Computed values

| crystal | symmetry | system | theory | remark | result | expt. |
|---|---|---|---|---|---|---|
| hexagonal RuTaGe | P-6m2 | - | HSE | - | C13 103.4 GPa; C33 452.0 GPa; C44 72.49 GPa; ν (Hill average) 0.320; aggregate compressional wave velocity VP 5.415 km s⁻¹; transverse elastic wave velocity in the polycrystal 2.787 km s⁻¹ | - |
| cubic CuAgLaY | F-43m | - | r²SCAN | - | crystal density 6.793 g/cm3; average nearest-neighbor distance ⟨dNN⟩ 3.165 Å; cell length a 7.308 Å; ⟨d⟩ from the Y site to its 8 NNs 3.165 Å | - |
| Hf3ZrO8 | P-4m2 | -1.5% biaxial strain in the (100) plane | DFT-LDA | - | E_strain 5.644 meV atom⁻¹; average in-plane normal stress (+ tensile, − compressive) -5.733 GPa | - |
| BiSeI | C2/m | - | PET-OMAD-S+D3(BJ) (machine-learned potential) | - | ΔHf -0.60 eV per atom | BiSeI (Pnma): formation enthalpy -0.3548 eV/atom (powder, 298 K, EMF of concentration cells) |
| rhombohedral ordered In0.75Al0.25P | R3m | - | r²SCAN | - | ΔHf -0.45 eV per atom | - |
| CdZnSi2SbP3 | P1 | at 8 GPa | HSE | - | cell length a 5.505 Å; b-axis length 5.594 Å; unit cell dimension c 6.490 Å; crystal density 4.600 g/cm3; average nearest-neighbor distance ⟨dNN⟩ 2.285 Å; shortest Si–neighbor distance in the first coordination shell 2.204 Å | - |
| orthorhombic AlAuSe2 | Pccm | - | HSE06+D3 | - | crystal density 6.062 g/cm3; average nearest-neighbor distance ⟨dNN⟩ 2.420 Å; cell length a 5.068 Å; b-axis length 6.644 Å; unit cell dimension c 6.214 Å; avg. distance from Se to its 3 NNs 2.422 Å | - |
| hexagonal NiTaP | P-6m2 | - | GGA-PBEsol | doubtful | intraband plasma frequency ωp (isotropic average) 1.811 eV; basal-plane Drude plasma energy ħω_p 1.789 eV | - |
| TaNbTi2C3 | R3m | on the lattice of TaNbW2C3 | HSE | - | calculated Eg 0.00 eV | - |
| orthorhombic AuKCsP | Ama2 | - | DFT-LDA | doubtful | effective mass of electrons 0.62 m_0 | - |
| monoclinic ordered Hf0.5Zr1.5N2Se | Cm | - | GGA-PBEsol | - | ΔHf -1.73 eV per atom | - |
| yavapaiite-type SrGeP2O8 | C2/m | uniaxial [010] strain of +1% | r²SCAN | - | cell length a 7.818 Å; b-axis length 5.142 Å; unit cell dimension c 7.326 Å; crystal density 3.960 g/cm3; average nearest-neighbor distance ⟨dNN⟩ 1.645 Å; shortest Ge–neighbor distance in the first coordination shell 1.825 Å | - |
| Al4NP2As | Cm | - | GW (G₀W₀@r²SCAN) | - | calculated Eg 1.35 eV | - |
| Mg3SnO | Pm-3m | - | DFT-LDA | - | ΔHf -1.21 eV per atom | - |
| TaTiW4Mo2 | P-4m2 | - | GGA-PBEsol | - | ΔHf -0.12 eV per atom | - |
| Ca3YLu2Rh6 | Cmmm | - | r²SCAN | - | lowest zone-center optical phonon frequency (negative if imaginary) 78.01 1/cm | - |
| orthorhombic ordered K0.5Li0.5CuBr2 | I222 | - | r²SCAN | - | total (electronic + ionic) dielectric constant 6.8 | - |
| rhombohedral CdCaO2 | R-3m | - | GGA-PBEsol | - | lowest zone-center optical phonon frequency (negative if imaginary) 129.2 1/cm; average electronic part of the relative permittivity 4.769; κph(300 K) perpendicular to the c axis 8.706 W m⁻¹ K⁻¹; directionally averaged long-wavelength refractive index 2.184; birefringence (ne − no) -0.047 | - |
| tetragonal Pt3Zr2Ca | P4/mmm | - | GGA-PBEsol | - | density of states N(E) averaged over approximately EF ± 0.2 eV 0.731 states/eV per atom; VRH shear modulus G 36.41 GPa; VRH-averaged elastic modulus E 98.15 GPa; C11 149.8 GPa; C12 92.31 GPa; C13 76.45 GPa | - |
| rhombohedral SnSrS2 | R-3m | in the SrPbS2 lattice | GGA-PBEsol | - | lowest zone-center optical phonon frequency (negative if imaginary) 46.18 1/cm | - |
| tetragonal ZnNi2Sc3 | P4/mmm | - | MACE-MPA-0 (machine-learned potential) | - | lowest zone-center optical phonon frequency (negative if imaginary) 82.55 1/cm | - |
| Au2HgSiS2Se2 | C2 | - | r²SCAN | doubtful | hole effective mass (harmonic mean over directions) 1.209 m_0 | - |
| rhombohedral InRh2Fe | R-3m | under biaxial strain of +2% in the (0001) plane, other dimensions fixed | r²SCAN | not the ground state | calculated Eg 0.00 eV | - |
| tetragonal RbN3 (rubidium azide) | P4/mmm | - | SevenNet-l3i5+D3(BJ) (machine-learned potential) | - | lowest zone-center optical phonon frequency (negative if imaginary) 86.84 1/cm | - |